Simulation summary

CuReO4 in Fd-3m; DFT-r2SCAN; mean atomic volume: 13.3 Å3/atom
GaLiN₄Si₂ in I4̄; DFT-HSE06; calculated electronic band gap: 4.57 eV
Cs₃Lu₂Sc₇Te₁₂ in C2/m; r²SCAN+rVV10; theoretical density: 5.82 g/cm^3; ΔE vs. competing phases: 18 meV/atom; crystal binding energy relative to isolated atoms: 4.40 eV atom⁻¹; D(EF): 0.33 per eV per atom
Gd6MoO12 in R-3; DFT-HSE06; calculated Eg (direct): 3.54 eV
Sr₃MgSi₂O₈ (tristrontium magnesium disilicate) in C2/c; DFT-HSE06; calculated Eg (direct): 6.58 eV [experiment: Sr3MgSi2O8 (monoclinic P21/a, P21/c): band gap 5.96 eV (powder, diffuse reflectance spectroscopy)]
AlBNiO₄ in Pnma; r²SCAN+U; mean atomic volume: 8.6 Å3/atom
O₁₁S₄ in P2₁; DFT-HSE06; calculated Eg (direct): 5.05 eV
PbBr₂ (lead dibromide) in P3̄m1; DFT-HSE06; calculated electronic band gap: 3.25 eV [experiment: PbBr2 (Pnma): band gap 4.1 eV (8 K, two-photon excitation spectroscopy)]
AlCaLiO₄Sr in P2₁; r²SCAN+rVV10; bulk modulus K: 98 GPa
Ge₇O₁₆Si in Pmmm; DFT-r2SCAN; elastic shear modulus: 156 GPa; Young modulus: 389 GPa
B₂EuO₆Sn in R3̄; DFT-r2SCAN (remark: the magnetic order is undecided); maximum local magnetic moment: 6.75 μ_B; saturation magnetisation μ_0M_s: 0.68 T; energy gain of the FM state over the most stable alternative spin configuration: -1 meV per magnetic atom
PrNiGe3 in I4mm, (100) surface, no spin; DFT (LDA); E_surf: 1.03 J/m^2
graphite (carbon) in P6₃/mmc; r²SCAN+D4; mean atomic volume: 8.8 Å3/atom [experiment: volume 8.82 Å³/atom (diffraction)]
Na8GdGa4AlGe6O24(BH4)2 in P-4; DFT-HSE06; calculated Eg (direct): 5.52 eV
Co₄Mn₂Sb₃Ti in I4̄m2; DFT-r2SCAN (remark: the magnetic order is undecided); net magnetic moment μ: 0.91 μ_B/atom
Rh5Ge3 in R-3m; DFT-r2SCAN; calculated electronic band gap: 0.00 eV [experiment: Rh5Ge3 (Pbam): band gap 0 eV (a metal, no gap)]
Y₂Mo₃O₁₂ (yttrium molybdate) in R3̄c; PBE0; Eg (PBE0): 6.25 eV [experiment: Y2Mo3O12 (phase not stated): optical gap 4.1 eV (undoped, sol-gel sample, absorbs water, optical absorption)]
Pt₈Sc₄Zr₃ in Pm3̄m, (321) facet; DFT-r2SCAN; E_surf: 1.33 J/m^2
BIrNbPt₆ in P4/mcc, (102) facet; r²SCAN+rVV10; work function: 5.37 eV
Sr3Pd3AlH12 in R-3m; DFT-r2SCAN; net magnetic moment μ: 0.00 μ_B/atom
Ag₂SbSm₅ in I4/mcm, (111) facet; r²SCAN+rVV10; E_surf: 1.25 J/m^2
AgBa₄F₄LiNa₂Te₄ in P222, (100) facet; r²SCAN+rVV10; E_surf: 0.70 J/m^2
Rb2TiO3 in Cmce, (001) surface; DFT-r2SCAN; E_surf: 0.32 J/m^2
RhSbSe in P2₁3; DFT-HSE06; calculated Eg (direct): 1.54 eV
Ac₂LaN₆V₂ in I4/mmm; DFT-r2SCAN; bulk modulus K: 152 GPa
Al₅Ir₆Zn in P3̄m1; DFT-r2SCAN; elastic shear modulus: 137 GPa; Young modulus: 348 GPa
CN₅Zr₃ in Pmmm; DFT-r2SCAN; E_f: -1.29 eV atom⁻¹
C₅Sc₇ in C2/m; r²SCAN+rVV10; E_f: -0.57 eV atom⁻¹
O₈W₃Zr in P6₃mc; DFT-r2SCAN; elastic shear modulus: 78 GPa; Young modulus: 204 GPa
Ni₁₅O₃₂Si₈V in Cm, (001) facet; r²SCAN+U; E_surf: 1.12 J/m^2
AlN₃Zr₄ in P6₃/mmc, (101̄0) facet; DFT-r2SCAN; work function: 3.08 eV
Cl₄Nb₃Se₈ in P1̄; r²SCAN+rVV10; E_f: -0.97 eV atom⁻¹